defect chalcopyrite ZnGa2Se4 (I-4), Cd substituting for Zn, 1 in 5 / BEEF-vdW / calculated largest energy gap near the Fermi level 1.553 eV / calculated energy separation between the highest filled and lowest empty states 1.553 eV [measured: undoped ZnGa2Se4 (defect chalcopyrite, I-4): band gap 2.2 eV (298 K, approximate)]
GaAl7P8 (#111) / HSE06 / calculated largest energy gap near the Fermi level 2.296 eV / calculated energy separation between the highest filled and lowest empty states 2.296 eV
Hg3Zn3S4Se2 (#25), As_S (site 1 of 4), 1 in 8 / HSE06 / calculated largest energy gap near the Fermi level 0.741 eV / calculated energy separation between the highest filled and lowest empty states 0.000 eV
HfGeO4 (#88) / mBJ / calculated largest energy gap near the Fermi level 6.240 eV / calculated energy separation between the highest filled and lowest empty states 6.240 eV
La2PbSnO6 (R3), neutral La vacancy (site 2 of 2), 40-atom cell / HSE06 / calculated largest energy gap near the Fermi level 2.060 eV / calculated energy separation between the highest filled and lowest empty states 0.000 eV
MgMn2O8, W_Mn in a sheet, 1 in 6 / r²SCAN (remark: doubtful: the run may have ended in a false, metastable or unconverged electronic or spin state) / calculated largest energy gap near the Fermi level 2.012 eV / calculated energy separation between the highest filled and lowest empty states 0.000 eV
NaGaGeO4 (#82) / vdW-DF3-opt1 / calculated largest energy gap near the Fermi level 3.307 eV / calculated energy separation between the highest filled and lowest empty states 3.307 eV
InGa7As8 (#6), Si_Ga (site 2 of 7), 1 in 14 / r²SCAN / calculated largest energy gap near the Fermi level 0.373 eV / calculated energy separation between the highest filled and lowest empty states 0.000 eV
Ga7As5Sb2 (#44), Se_Sb, 1 in 4 / mBEEF / calculated largest energy gap near the Fermi level 0.216 eV / calculated energy separation between the highest filled and lowest empty states 0.000 eV
In7As3Sb4 (#8) / CAM-B3LYP / calculated largest energy gap near the Fermi level 1.706 eV / calculated energy separation between the highest filled and lowest empty states 1.706 eV
Zn5S2Te3 (#119), Hg_Zn (next to 4 S), 1 in 15 / GGA-PBEsol / calculated largest energy gap near the Fermi level 0.943 eV / calculated energy separation between the highest filled and lowest empty states 0.943 eV
Ba2In2O5 (#46), P_O (site 2 of 3), 1 in 20 / GGA-PBEsol / calculated largest energy gap near the Fermi level 0.251 eV / calculated energy separation between the highest filled and lowest empty states 0.251 eV [measured: Ba2In2O5 (Ima2): optical gap 2.94 eV (at an unstated temperature, by diffuse reflectance spectroscopy, on a polycrystal)]
MgPt3O8 (#166) / HSE06+D3(BJ) / calculated largest energy gap near the Fermi level 2.353 eV / calculated energy separation between the highest filled and lowest empty states 0.048 eV
BaZrO3 (#140), C_O (6-fold site), 4.17% C / r²SCAN / calculated largest energy gap near the Fermi level 1.250 eV / calculated energy separation between the highest filled and lowest empty states 1.250 eV [measured: undoped BaZrO3 (cubic perovskite, Pm-3m): band gap 5.33 eV]
Hf3ZrTiSe10, Sb_Se (site 2 of 10) in a sheet, 1 in 20 / HSE06 (remark: doubtful: a missing or small moment may come from starting with too little spin, or none) / calculated largest energy gap near the Fermi level 0.294 eV / calculated energy separation between the highest filled and lowest empty states 0.000 eV
BaH4O3 (Pmc21) / HSEsol / calculated largest energy gap near the Fermi level 5.916 eV / calculated energy separation between the highest filled and lowest empty states 5.916 eV
Cd3SeTe2 (#3) / HSE06 / calculated largest energy gap near the Fermi level 1.368 eV / calculated energy separation between the highest filled and lowest empty states 1.368 eV
Cu3As2O8 (P-1) / B3LYP (remark: not the ground state) / calculated largest energy gap near the Fermi level 3.058 eV / calculated energy separation between the highest filled and lowest empty states 3.058 eV / largest single-site spin moment (m_max) 0.754 Bohr magnetons
Al2Ge2O7 (P21/m), Si substituting for Ge (site 1 of 2), 1 in 8 / SOGGA11-X / calculated largest energy gap near the Fermi level 7.292 eV / calculated energy separation between the highest filled and lowest empty states 7.292 eV
GaAl6P2As5 (#44), neutral V_As (site 1 of 5), 28-atom cell / HSE06 / calculated largest energy gap near the Fermi level 0.980 eV / calculated energy separation between the highest filled and lowest empty states 0.000 eV
Cd5ZnS4Se2 (#156), neutral Zn_Se (site 1 of 2), 36-atom cell / DD-RSH-CAM / calculated largest energy gap near the Fermi level 1.380 eV / calculated energy separation between the highest filled and lowest empty states 1.380 eV
CdSnO3 (Pnma), Se substituting for O (3-fold site), 8.33% Se / r2SCAN+D3(BJ) / calculated largest energy gap near the Fermi level 0.753 eV / calculated energy separation between the highest filled and lowest empty states 0.753 eV [measured: undoped CdSnO3 (Pnma): band gap 3.0 eV (powder)]
In4Al3N7 (I-4m2) / optB88-vdW / calculated largest energy gap near the Fermi level 0.832 eV / calculated energy separation between the highest filled and lowest empty states 0.832 eV
chalcopyrite-type CuPN2, vanadium on the copper site, 1 in 8 / HSE06 / calculated largest energy gap near the Fermi level 1.097 eV / calculated energy separation between the highest filled and lowest empty states 0.711 eV / net μ_spin per cell 4 Bohr magnetons / largest single-site spin moment (m_max) 2.950 Bohr magnetons
Rb2NaScBr6 (I4/m), Te substituting for Br (2-fold site), 1 in 30 / r²SCAN / calculated largest energy gap near the Fermi level 2.214 eV / calculated energy separation between the highest filled and lowest empty states 0.000 eV
SnGe3O8 (#5), Ga_Ge (site 2 of 2), 1 in 6 / r2SCAN0 / calculated largest energy gap near the Fermi level 3.873 eV / calculated energy separation between the highest filled and lowest empty states 1.206 eV / net μ_spin per cell 1 Bohr magnetons / largest single-site spin moment (m_max) 0.347 Bohr magnetons
Zr2N2O (#139), neutral Zr_i, 25-atom cell / HISS (remark: doubtful: the moment doesn't fit the electron count, so bands are partly filled on this k-mesh) / calculated largest energy gap near the Fermi level 2.158 eV / calculated energy separation between the highest filled and lowest empty states 0.000 eV / net μ_spin per cell 1.5 Bohr magnetons / largest single-site spin moment (m_max) 0.452 Bohr magnetons
6H-ZnS (#186), Hg_Zn (site 1 of 3), 1 in 24 / HSE06 / calculated largest energy gap near the Fermi level 3.035 eV / calculated energy separation between the highest filled and lowest empty states 3.035 eV [measured: undoped ZnS (6H, P63mc): band gap 3.84 eV]
Mg2Pb5Se7 (#2), neutral V_Se (site 1 of 4), 28-atom cell / LDA / calculated largest energy gap near the Fermi level 0.366 eV / calculated energy separation between the highest filled and lowest empty states 0.366 eV
Na2GeHfSe4 (#10), In_Ge, 1 in 4 / HSE06 / calculated largest energy gap near the Fermi level 1.045 eV / calculated energy separation between the highest filled and lowest empty states 0.000 eV
NaAuO2 (Cmcm), Ni substituting for Au, 1 in 8 / PBEsol+U (remark: doubtful) / calculated largest energy gap near the Fermi level 0.668 eV
Al5As3Sb2 (#160), P_As (site 1 of 3), 1 in 21 / DD-PBE0 / calculated largest energy gap near the Fermi level 1.272 eV / calculated energy separation between the highest filled and lowest empty states 1.272 eV